AgAuRb4Sb2 (C2/m); r²SCAN+rVV10; cell volume per atom 36.5 Å³/atom
Mg3Sb2 (R-3c); r²SCAN+rVV10; cell volume per atom 27.2 Å³/atom [experiment: Mg3Sb2 (P-3m1): volume 26.18 Å³/atom (diffraction)]
CaF8Li2Sn (I-4); DFT-r2SCAN; cell volume per atom 11.2 Å³/atom
CdF6MoRb (Imma); r²SCAN+U; cell volume per atom 18.7 Å³/atom
Hf4InGaC2 (P-6m2); DFT-r2SCAN; cell volume per atom 16.9 Å³/atom
La4Pt3Te (P63/mmc); DFT-r2SCAN; cell volume per atom 29.2 Å³/atom
CaCu7O12 (Im-3); DFT-r2SCAN; cell volume per atom 9.4 Å³/atom
SnSbF5 (Pbcm); r²SCAN+rVV10; cell volume per atom 15.8 Å³/atom
MgAlCm3S7 (P63); DFT-r2SCAN; cell volume per atom 21.8 Å³/atom
F4In (C2/m); r²SCAN+rVV10; cell volume per atom 15.6 Å³/atom
C14H19NO3 (P21); r²SCAN+rVV10; cell volume per atom 8.6 Å³/atom
CrVW (I4mm); DFT-r2SCAN; cell volume per atom 13.4 Å³/atom